First-principles data

When CaLuNO [Pmma] is calculated with r2SCAN+D4, the lowest optical phonon frequency at Γ (imaginary shown as negative) is 61.39 cm⁻¹, the direction-averaged optical dielectric constant is 4.683 and the orientationally averaged refractive index in the long-wavelength limit is 2.164.
When ordered SnSe₀.₅S₁.₅ [R3̄m] is calculated with SCAN+rVV10, the calculated minimum vertical band gap is 0.965 eV.
When 4H-Cu [P63/mmc] is calculated with PET-MAD-S 1.6 (machine-learned potential), the volume is 11.5 Å³ per atom. As measured, Cu (Fm-3m) has a volume of 11.81 Å³/atom (diffraction).
We ran DSH on SiSn [P63mc] (-1.5% biaxial strain in the (0001) plane, other dimensions held) and found that its calculated band gap is 0.91 eV.
When NbO [Pm-3m] (+1% uniaxial strain along [111], other dimensions held) is calculated with HSE, the mean density of states in a window of roughly ±0.2 eV centred on EF is 0.232 states/eV per atom, the elastic strain energy is 1.647 meV atom⁻¹ and the σ_uniaxial (tensile > 0) is 4.403 GPa.
When MoAg [P2₁/m] is calculated with SCAN (remark: doubtful), the average electron speed at the Fermi level is 5.016 10⁵ m/s.
When Sn₃C₃Si₂ [P3m1] is calculated with HSE (remark: without LO-TO splitting), the highest Γ-point phonon frequency is 655 cm⁻¹.
When Au₄CuSi [Cmmm] is calculated with rev-vdW-DF2 (remark: doubtful: it includes the strain energy of another functional's geometry), the enthalpy of formation is 0.04 eV atom⁻¹.
We ran r2SCAN+D4 on Zn₃STeSe [Cc] and found that its calculated band gap is 1.84 eV.
When Ag3PS4 [I-42m] is calculated with PET-OMAD-S (machine-learned potential), the enthalpy of formation is -0.19 eV atom⁻¹.
When Al4PAsSb2 [R3m] is calculated with SOGGA11, the enthalpy of formation is -0.38 eV atom⁻¹.
When Fe₃SnAl₂ [P4/mmm] is calculated with PET-OMat-S (machine-learned potential), the volume is 13.0 Å³ per atom.
When black phosphorus (P) (under uniaxial strain of -1.5% in the [100] direction) is calculated with rVV10, the lowest optical phonon frequency at Γ (imaginary shown as negative) is 131.7 cm⁻¹.
We ran PET-OMat-S (machine-learned potential) on D022 zirconium trialuminide [I4/mmm] (remark: without LO-TO splitting) and found that its highest Γ-point phonon frequency is 329 cm⁻¹.
We ran optB88-vdW on W₂VSi₂C₅ [P3m1] and found that its volume is 11.7 Å³ per atom.
When CaMgTe2 [R-3m] is calculated with MACE-MPA-0 (machine-learned potential), the K0 is 41 GPa.
When K2LuAlO4 [P2/m] is calculated with DD-RSH-CAM, the calculated minimum vertical band gap is 6.756 eV.
When Rh₃In₄ [R3̄m] is calculated with rSCAN, the mean density of states in a window of roughly ±0.2 eV centred on EF is 0.483 states/eV per atom.
We ran r2SCAN+D3(BJ)-ATM on wurtz-stannite MgCu₂SiSe₄ (under uniaxial strain of -1.2% in the [010] direction) and found that its volume is 21.6 Å³ per atom. As measured, unstrained MgCu2SiSe4 (Pmn21) has a volume of 21.98 Å³/atom (293 K, diffraction).
We ran vdW-DF2 on NbNi2Si2 [I4/mmm] and found that its lowest optical phonon frequency at Γ (imaginary shown as negative) is 126.2 cm⁻¹.
We ran GGA-PBEsol on AlCoB [P4/nmm] and found that its lowest optical phonon frequency at Γ (imaginary shown as negative) is 206.6 cm⁻¹.
We ran r²SCAN on Al₂GeTe [I4̄2d] (shear strain of +1.5% between the [100] and [001] directions) and found that its elastic strain energy is 0.778 meV atom⁻¹ and its τ is 0.621 GPa.
We ran GGA-PBEsol on Mg₄ScAg [P4/mmm] and found that its mean density of states in a window of roughly ±0.2 eV centred on EF is 0.704 states/eV per atom, its VRH shear modulus G is 27.03 GPa, its modulus of elasticity (Hill average) is 68.47 GPa, its stiffness matrix element C11 is 73.16 GPa, its stiffness matrix element C12 is 38.93 GPa and its stiffness matrix element C13 is 40.67 GPa.
We ran HSE on Rb₄Br₂IClF₄ [Amm2] and found that its calculated band gap is 3.44 eV.
When ordered Sc₀.₁₂₅Al₀.₈₇₅N [P3m1] is calculated with r²SCAN (remark: without LO-TO splitting), the highest Γ-point phonon frequency is 873 cm⁻¹.
We ran GGA-PBEsol on ordered KSbS₀.₅Se₁.₅ [P1] (remark: doubtful) and found that its direction-averaged optical dielectric constant is 6.829 and its orientationally averaged refractive index in the long-wavelength limit is 2.613.
We ran HISS+SOC on ordered Cs₂Te₀.₅Se₀.₅ [P4/mmm] and found that its calculated band gap is 2.70 eV.
We ran GGA-PBEsol on HfPdNi₂Ge₂ [P4mm] and found that its volume is 14.4 Å³ per atom.
When CuZn₂Al [I4̄m2] is calculated with GGA-PBEsol, the volume is 13.6 Å³ per atom.
We ran HSE on SrMg₂SbBi [P3m1] and found that its calculated minimum vertical band gap is 1.548 eV.
When CsZnInF₆ [P312] is calculated with r²SCAN, the enthalpy of formation is -2.81 eV atom⁻¹.
When MoPt₄ [I4/m] is calculated with GGA-PBEsol, the volume is 14.9 Å³ per atom.